- MoTiCN in Pm, #6: MACE-MPA-0 (machine-learned potential) modulus of rigidity (Hill average) 120.4 GPa, polycrystalline Young's modulus (Hill) 309.6 GPa, frequency of the highest optical mode at Γ in the computed cell 562.3 cm^-1, ν_VRH 0.285, isotropic aggregate VP 7.519 km s⁻¹, aggregate shear-wave velocity VS 4.120 km s⁻¹
- PdCrO2 delafossite: LDA (remark: not the ground state) volume per atom 10.7 Å³/atom
- Sr2HfTiO6 in I4/m, #87: PBE (remark: doubtful) electron band mass 0.81 m_e
- Ga3Al2N3Bi2 in R3m, #160: PBEsol calculated energy band gap 0.00 eV
- GeBi4Te7 in P-3m1, #164, +1.5% isotropic strain within the (0001) plane: rev-vdW-DF2 strain perpendicular to the (0001) plane -1.683 %
- GaB3P4 in P-43m, #215: PBE+D3(BJ) ν_VRH 0.186, empirical Vickers hardness estimate 16.68 GPa, isotropic aggregate VP 9.108 km s⁻¹, aggregate shear-wave velocity VS 5.657 km s⁻¹, elastic-constant Debye temperature TD 777.9 K
- CdCl2-type NiCl2, at p = 1.5 GPa: PET-OMat-S+D3(BJ) (machine-learned potential) volume per atom 18.5 Å³/atom; vs measured: NiCl2 (R-3m) at ambient pressure: volume 20.31 Å³/atom (diffraction)
- cubic perovskite PbTiO3, at p = 16 GPa: HSEsol calculated energy band gap 2.58 eV
- MnGe in P213, -1.5% biaxial strain in the (001) plane: PBEsol near-EF spin polarization 8.65 %, largest local magnetic moment (spin contribution) 1.877 μ_B, E_strain 6.518 meV/atom, mean in-plane stress σ∥ (positive = tensile) -4.938 GPa; vs measured: MnGe (P213): ordered moment 1.81 μB (for Mn, in a model of a helix of constant moment, at 1.8 K, by neutron diffraction, on a powder)
- KLiH2O2 in C2, #5: PBEsol+D3(BJ) (remark: doubtful: it relaxed to a cell whose proportions differ from the given one's by over 8%) electron band mass 0.55 m_e
- In3GaN4 in Pm, #6, +1% axial strain in the [010] direction: MACE-MPA-0 (machine-learned potential) volume per atom 15.0 Å³/atom
- B2 NiAl, +4.5% [110]/[001] shear strain: PBE electronic DOS in a window of about ±0.2 eV centered on the Fermi energy 0.414 states/eV per atom, ⟨vF⟩ 7.259 10⁵ m/s, E_strain 9.247 meV/atom, τ_shear 5.525 GPa